{"formula": "beta-InSe", "sg": "P63/mmc", "case": "at 2 GPa", "xc": "LDA+SOC", "computed bandgap energy [eV]": 0.24, "experiment": "InSe (P63/mmc) at ambient pressure: band gap = 1.34 eV (12 K, photoluminescence)"}
{"formula": "orthorhombic Pb3ZrTi2O9", "sg": "Pmm2", "xc": "hybrid DFT (HSE06)", "computed bandgap energy [eV]": 3.38}
{"formula": "moganite (silica)", "sg": "C2/c", "xc": "HSE06@PBE", "computed bandgap energy [eV]": 7.78, "experiment": "SiO2 (phase not stated): band gap = 9.0 eV (300 K)"}
{"formula": "monoclinic ordered ZnS0.5Se0.5", "sg": "Cm", "case": "ε_biax = +1% in the (100) plane, all other strains zero", "xc": "HSE06@PBE", "computed bandgap energy [eV]": 2.68}
{"formula": "trigonal HfSSe", "sg": "P3m1", "case": "shear strain of +1.5% between the [1-100] and [11-20] directions", "xc": "GW (G0W0 from PBE)", "computed bandgap energy [eV]": 1.20}
{"formula": "cubic HfPtSi", "sg": "F-43m", "case": "biaxial ε∥ = +2%, (110) plane", "xc": "GW (G0W0 from PBE)", "computed bandgap energy [eV]": 1.34}
{"formula": "GeSiO4", "sg": "P21/c", "case": "+2% uniaxial strain along [001], other dimensions held", "xc": "HSE06@PBE", "computed bandgap energy [eV]": 4.30}
{"formula": "monoclinic TaNbO5", "sg": "P21/m", "case": "P = 16 GPa", "xc": "hybrid DFT (HSE06)", "computed bandgap energy [eV]": 3.60}
{"formula": "CoPS3", "sg": "C2", "xc": "DFT (LDA)", "remark": "not the ground state", "computed bandgap energy [eV]": 0.00}
{"formula": "hexagonal MoReTe4", "sg": "P-6m2", "case": "P = 0.5 GPa", "xc": "hybrid DFT (HSE06)", "computed bandgap energy [eV]": 0.00}
{"formula": "Ge8Se3Te5", "sg": "Cm", "case": "-1.5% biaxial strain in the (001) plane", "xc": "HSE06@PBE", "computed bandgap energy [eV]": 0.59}
{"formula": "CdZn3O4", "sg": "Amm2", "case": "on the lattice of MgZn3O4", "xc": "HSE06@PBE", "computed bandgap energy [eV]": 1.98, "experiment": "CdZn3O4 (alloy, P63mc): band gap = 2.46 eV (film, near-band-edge luminescence)"}
{"formula": "tetragonal PbS2 (lead(IV) sulfide)", "sg": "I4/mcm", "xc": "DFT-PBEsol", "computed bandgap energy [eV]": 0.00}
{"formula": "Al2PSb", "sg": "P-4m2", "case": "+2.4% uniaxial strain along [100]", "xc": "PW91", "computed bandgap energy [eV]": 0.53}
{"formula": "orthorhombic ordered Sn0.5Si0.5O2", "sg": "Cmmm", "case": "biaxial ε∥ = -1.5%, (001) plane", "xc": "GW (G0W0 from PBE)", "computed bandgap energy [eV]": 4.49}
{"formula": "orthorhombic Si2N2O (disilicon dinitride oxide)", "sg": "Cmc21", "case": "ε_biax = +3% in the (100) plane, all other strains zero", "xc": "HSE06@PBE", "computed bandgap energy [eV]": 6.06}
{"formula": "trigonal Ge2In2O5", "sg": "P-3m1", "xc": "hybrid DFT (HSE06)", "computed bandgap energy [eV]": 1.05}
{"formula": "rhombohedral ordered SnTe1.5Se0.5", "sg": "R-3m", "xc": "r2SCAN+rVV10", "computed bandgap energy [eV]": 0.00}
{"formula": "cubic Au3CdNiSe4", "sg": "P-43m", "xc": "r2SCAN+rVV10", "computed bandgap energy [eV]": 0.00}
{"formula": "tetragonal Ta4BC", "sg": "I422", "case": "shear strain of +6.75% between the [001] and [100] directions", "xc": "DFT-PBEsol", "computed bandgap energy [eV]": 0.00}
{"formula": "rhombohedral Ti6NbN7", "sg": "R-3m", "xc": "DFT (r2SCAN)", "computed bandgap energy [eV]": 0.00}
{"formula": "orthorhombic Pt7Si4", "sg": "Imm2", "xc": "DFT (r2SCAN)", "computed bandgap energy [eV]": 0.00}
{"formula": "ThReB4", "sg": "Cmmm", "xc": "TPSS", "computed bandgap energy [eV]": 0.00}
{"formula": "LuYO2F2", "sg": "R3m", "case": "on the lattice of SmYO2F2", "xc": "hybrid DFT (HSE06)", "computed bandgap energy [eV]": 6.73}